Computed values

ScCuSn in F-43m, No. 216 | r2SCAN | computed E_gap: 0.0 eV
Ni3PdN in Pm-3m | r²SCAN, from the Fermi surface | ⟨ωp⟩: 4.44 eV
Nb2Te3 in C2/m, No. 12 | r²SCAN+rVV10 | hyperbolic window width ΔE: 0.00 eV | CIE 1976 a,b chroma: 1 | lightness L*: 72 | a* (redness/greenness): 1 | b* value: 1 | smallest eigenvalue of the plasma frequency tensor: 1.31 eV
Mn3Cl8 in P2, No. 3 | r²SCAN+rVV10 | crystal density: 3.04 g/cm³ | energy above the convex hull of competing phases: 37 meV per atom | cohesive energy: 3.35 eV atom⁻¹
TiTcH in P4/mmm, No. 123 | r2SCAN | formation energy from the elements: -0.3 eV atom⁻¹
Mg2IrH4 in C2/m, No. 12 | r2SCAN | total magnetic moment per atom: 0.0 μ_B/atom
double perovskite Ca2InNbO6 | r2SCAN | conduction-band effective mass: 1.03 m₀
TbPd2P2 in P4/nmm | r2SCAN (remark: 4f moments left out) | total magnetic moment per atom: 0.0 μ_B/atom [lab value: TbPd2P2 (I4/mmm): saturation moment per atom = 1.8 μB (single crystal, in a saturating field, 2 K, extraction magnetometry)]
Na3SbO3 in I-43m, No. 217 | r2SCAN | DOS effective mass of electrons mde: 13.04 m₀ | electron effective mass in the lightest direction: 6.19 m₀ | electron effective mass in the heaviest direction: 6.19 m₀ | interband spacing to the next-higher band at the electron band edge: 0.12 eV | hole density-of-states effective mass: 18.60 m₀ | hole effective mass in the lightest direction: 6.62 m₀
Al(SCN)S in Pmn21 | r²SCAN+rVV10 (remark: without LO-TO splitting) | highest-frequency Γ mode without LO–TO splitting: 2096 cm-1
thallium indium diselenide in P6_3/mmc, No. 194 | r2SCAN | crystal density: 7.25 g/cm³ | energy above the convex hull of competing phases: 31 meV per atom | cohesive energy: 3.03 eV atom⁻¹ [lab value: TlInSe2 (tetragonal, I4/mcm): density = 7.18 g/cm³ (single crystal, 293 K)]
YTa3S6 in R32, No. 155, temperature: 300 | Boltzmann equation in PET-MAD, on a structure that the potential relaxed and DFT didn't | average κL at 300 K (MLIP, BTE): 11.43 W/m·K | κph at 300 K along the most thermally conductive direction, from the BTE using a machine learning potential (MLP): 13.97 W/m·K | lowest principal lattice thermal conductivity (LTC) at 300 K from a phonon BTE calculation with a machine learning potential (MLP): 6.34 W/m·K | κph anisotropy ratio (max/min, 300 K, MLFF + BTE): 2.21 | directionally averaged lattice thermal conductivity κL of the isotopically pure crystal at 300 K from the phonon BTE with an ML potential: 11.51 W/m·K | mean frequency-normalised phonon linewidth at 300 K from MLIP-based Boltzmann transport: 0.5 %
PrPd2Ag7 in P4/mmm | r2SCAN | crystal density: 10.16 g/cm³ | energy above the convex hull of competing phases: 13 meV per atom | density of states at the Fermi energy: 0.29 per eV per atom
CaZrN2 in R-3m, No. 166 | r2SCAN | high-frequency dielectric constant ε∞ used in the polaron model: 8.59 | zero-frequency permittivity ε(0) used in polaron modelling: 77.4
IrBe2Al in F-43m | r2SCAN | formation energy from the elements: -0.4 eV atom⁻¹
rubidium germanium bromide in R3m, No. 160 | an optimally tuned hybrid (PBE-based, with a spin-orbit correction) | computed Eg^dir − Eg (optimally tuned hybrid): 0.00 eV